Calculated properties

| Crystal | Symmetry | Case | Method | Remark | Result | measured |
|---|---|---|---|---|---|---|
| alpha-quartz silica | P3121 | +2% biaxial strain parallel to (0001), zero out-of-plane strain | BKS (force field) | - | wavenumber of the lowest-lying optical phonon at the Brillouin zone centre (negative if imaginary) 157.9 cm-1 | - |
| In2AlP2As | I-4m2 | - | MACE-MPA-0 (machine-learned potential) | - | wavenumber of the lowest-lying optical phonon at the Brillouin zone centre (negative if imaginary) 61.17 cm-1 | - |
| c-zirconium(IV) nitride | - | - | DFT (r2SCAN) | - | wavenumber of the lowest-lying optical phonon at the Brillouin zone centre (negative if imaginary) 127.3 cm-1 | - |
| barium ditelluride (BaTe2) | I4/mcm | -1% biaxial strain parallel to (001) | DFT (PBE) | - | wavenumber of the lowest-lying optical phonon at the Brillouin zone centre (negative if imaginary) -30.13 cm-1 | - |
| Nb2CN | P-3m1 | - | PET-OMat-S (machine-learned potential) | - | wavenumber of the lowest-lying optical phonon at the Brillouin zone centre (negative if imaginary) 167.6 cm-1 | - |
| hexagonal lanthana | P-3m1 | -1.5% biaxial strain parallel to (0001) | DFT (r2SCAN) | - | wavenumber of the lowest-lying optical phonon at the Brillouin zone centre (negative if imaginary) 101.9 cm-1; mean electronic dielectric constant ε∞ 4.438; long-wavelength refractive index n∞ averaged over polarisation directions 2.107; optical anisotropy Δn (ne − no) -0.043 | unstrained La2O3 (P-3m1): electronic permittivity = 4 (from refractive index squared), refractive index = 1.89 (at 2000 nm) |
| WSTe | P-6m2 | +2.4% biaxial strain parallel to (0001) | PBE+D3(BJ) | - | wavenumber of the lowest-lying optical phonon at the Brillouin zone centre (negative if imaginary) 28.79 cm-1 | - |
| TaNb6C7 | R-3m | - | PET-MAD-S 1.6 (machine-learned potential) | - | wavenumber of the lowest-lying optical phonon at the Brillouin zone centre (negative if imaginary) 62.23 cm-1 | - |
| tetragonal germania | - | - | PBEsol+D3(BJ) | - | wavenumber of the lowest-lying optical phonon at the Brillouin zone centre (negative if imaginary) 135.3 cm-1 | - |
| MgZnSn2O6 | R3 | - | DFT (PBE) | - | wavenumber of the lowest-lying optical phonon at the Brillouin zone centre (negative if imaginary) 114.0 cm-1 | - |
| Nb5MoC3P3 | P3m1 | - | PET-MAD-S 1.6 (machine-learned potential) | - | wavenumber of the lowest-lying optical phonon at the Brillouin zone centre (negative if imaginary) 70.02 cm-1 | - |
| ordered AlTe0.5Se0.5 | R3m | - | PET-OMAD-S+D3(BJ) (machine-learned potential) | - | wavenumber of the lowest-lying optical phonon at the Brillouin zone centre (negative if imaginary) 22.99 cm-1 | - |
| CdHgS2 | R3m | - | r²SCAN+D4 | - | wavenumber of the lowest-lying optical phonon at the Brillouin zone centre (negative if imaginary) 28.25 cm-1 | - |
| ordered Si0.125Ge0.875 | P3m1 | - | DFT-LDA | - | wavenumber of the lowest-lying optical phonon at the Brillouin zone centre (negative if imaginary) 49.52 cm-1 | - |
| ThPt2Si2 | P4/nmm | -3% biaxial strain parallel to (001), zero out-of-plane strain | DFT (r2SCAN) | - | wavenumber of the lowest-lying optical phonon at the Brillouin zone centre (negative if imaginary) 83.71 cm-1 | - |
| matlockite-type BaFBr | P4/nmm | +2.4% uniaxial strain along [110] | DFT (PBEsol) | - | wavenumber of the lowest-lying optical phonon at the Brillouin zone centre (negative if imaginary) 72.74 cm-1; mean electronic dielectric constant ε∞ 3.361; long-wavelength refractive index n∞ averaged over polarisation directions 1.833 | unstrained BaFBr (P4/nmm): refractive index = 1.738 (powder, at 589 nm, in the basal plane, grain immersion in white light) |
| MnFeCo | P3m1 | - | MEAM (force field) | - | wavenumber of the lowest-lying optical phonon at the Brillouin zone centre (negative if imaginary) 93.49 cm-1 | - |
| ScTlSe2 | R-3m | -3.6% uniaxial strain along [0001] | PET-OMat-S (machine-learned potential) | - | wavenumber of the lowest-lying optical phonon at the Brillouin zone centre (negative if imaginary) 50.60 cm-1 | - |
| Ca3HgO4 | P4/mmm | - | SevenNet-l3i5 (machine-learned potential) | - | wavenumber of the lowest-lying optical phonon at the Brillouin zone centre (negative if imaginary) 77.26 cm-1 | - |
| wurtzite cadmium oxide | - | - | PBE+SOC | - | wavenumber of the lowest-lying optical phonon at the Brillouin zone centre (negative if imaginary) 54.79 cm-1 | - |
| Sn2ZrTiO6 | P4mm | with the lattice vectors of Pb2ZrTiO6 | DFT (PBE) | - | wavenumber of the lowest-lying optical phonon at the Brillouin zone centre (negative if imaginary) -61.16 cm-1; mean electronic dielectric constant ε∞ 6.474; long-wavelength refractive index n∞ averaged over polarisation directions 2.544 | - |
| A-type gadolinia | - | - | DFT (PBEsol) | - | wavenumber of the lowest-lying optical phonon at the Brillouin zone centre (negative if imaginary) 102.5 cm-1 | - |
| MgMnO2 | R-3m | - | DFT (PBE) | not the ground state | wavenumber of the lowest-lying optical phonon at the Brillouin zone centre (negative if imaginary) 146.7 cm-1 | - |
| iron(II) selenide (FeSe) | P4/nmm | -1.5% [110] uniaxial strain | rev-vdW-DF2 | doubtful | wavenumber of the lowest-lying optical phonon at the Brillouin zone centre (negative if imaginary) 139.5 cm-1 | - |